Simulation summary

crystal, symmetry, case, measured, method, remark, top zone-centre optical mode [cm⁻¹]
orthorhombic ordered Ba0.5Sr0.5ZrO3, Pmm2, -, -, rigid-ion Morse (force field), doubtful; without LO-TO splitting, 871
rock-salt zinc telluride, -, -, "ZnTe (zinc blende, F-43m): highest zone-centre phonon = 177 cm⁻¹ (single crystal, 300 K, off-resonance Raman)", AM05, without LO-TO splitting, 88
hexagonal MoN (molybdenum mononitride), P63/mmc, +2% biaxial strain in the (0001) plane, -, r2SCAN, without LO-TO splitting, 581
tetragonal Cs2HgF4, I4/mmm, "+3% biaxial strain in the (001) plane, other dimensions held", -, LDA, without LO-TO splitting, 356
tetragonal LiZn4PBi2, P4/mmm, -, -, PET-OMat-S (machine-learned potential), without LO-TO splitting, 405
rhombohedral ordered ZnS0.2Se0.4Te0.4, R3m, -, -, PBEsol, without LO-TO splitting, 307
cubic Tl2SiF6 (thallium(I) hexafluorosilicate), Fm-3m, "-3% biaxial strain in the (111) plane, other dimensions held", "unstrained Tl2SiF6 (Fm-3m): highest zone-centre phonon = 690 cm⁻¹ (powder, ATR infrared spectroscopy)", PBEsol, without LO-TO splitting, 707
monoclinic PdNiGeSi, Pm, -, -, MACE-MPA-0 (machine-learned potential), without LO-TO splitting, 339
orthorhombic SnSi5Ge6, Pmm2, -, -, SevenNet-0 (machine-learned potential), without LO-TO splitting, 335
rhombohedral InAlO3, R3c, on the lattice of InGaO3, -, PBE, without LO-TO splitting, 584
cubic AlN (aluminum nitride), F-43m, -, "AlN (F-43m): highest zone-centre phonon = 646 cm⁻¹ (film, infrared spectroscopic ellipsometry)", PET-MAD-S 1.6+D3(BJ) (machine-learned potential), without LO-TO splitting, 669
monoclinic EuCaMn4P4, P2/m, -, -, MACE-MPA-0 (machine-learned potential), without LO-TO splitting, 330
SnSiO4, P2, -, -, rigid-ion Morse (force field), without LO-TO splitting, 1005
tetragonal YInAlN3, I4mm, -, -, SevenNet-0+D3(BJ) (machine-learned potential), without LO-TO splitting, 632
GaSi11, Cm, -, -, PET-MAD-S 1.6 (machine-learned potential), without LO-TO splitting, 392
cubic ordered Cd0.25Hg0.75Se, P-43m, -0.5% biaxial strain in the (001) plane, -, r2SCAN, without LO-TO splitting, 176
rhombohedral ordered In0.5Ga0.5Se0.5Te0.5, R3m, +1% biaxial strain in the (0001) plane, -, PET-OMAD-S+D3(BJ) (machine-learned potential), without LO-TO splitting, 246
trigonal BaSr2MgGe2O8, P-3m1, on the lattice of BaSr2MgSi2O8, -, SevenNet-0+D3(BJ) (machine-learned potential), without LO-TO splitting, 855
2H-SnS2, P-3m1, -1% biaxial strain in the (0001) plane, "unstrained SnS2 (P-3m1): highest zone-centre phonon = 339 cm⁻¹ (single crystal, room-temperature far-infrared reflectivity)", vdW-DF-cx, without LO-TO splitting, 338
tetragonal ordered Hf0.5Ti0.5O2, I-4m2, at 20 GPa, -, vdW-DF-cx, without LO-TO splitting, 767
hexagonal Sr2Co5Cd5, P-6m2, -, -, SevenNet-l3i5 (machine-learned potential), without LO-TO splitting, 315
InGa2AlO6, R3, -, -, MACE-MPA-0 (machine-learned potential), without LO-TO splitting, 644
cubic Si3C5, P-43m, -, -, PET-OMAD-S (machine-learned potential), without LO-TO splitting, 911
rhombohedral ordered ScIn0.5Ga0.5O3, R3, -, -, r2SCAN, without LO-TO splitting, 650
trigonal Au2BiScO4, P-3m1, -, -, MACE-MPA-0 (machine-learned potential), without LO-TO splitting, 612
KSrZrNbO6, F-43m, -, -, optB88-vdW, without LO-TO splitting, 859
V3GeS4O, P-6m2, -, -, CHGNet 0.3.0 (machine-learned potential), without LO-TO splitting, 930
orthorhombic Hf2Nb3CN4, Immm, -, -, PET-OMAD-S (machine-learned potential), without LO-TO splitting, 678
tetragonal BaSe3 (barium triselenide), P-421m, -1.5% uniaxial strain along [100], -, PBEsol, without LO-TO splitting, 244
trigonal MgCd2Te3, P3m1, +2% biaxial strain in the (0001) plane, -, PBEsol, without LO-TO splitting, 250
cubic Zr5SiN8, F-43m, -, -, PET-OMAD-S (machine-learned potential), without LO-TO splitting, 795
InFeSe2, I4/mcm, -, -, MACE-MPA-0 (machine-learned potential), without LO-TO splitting, 277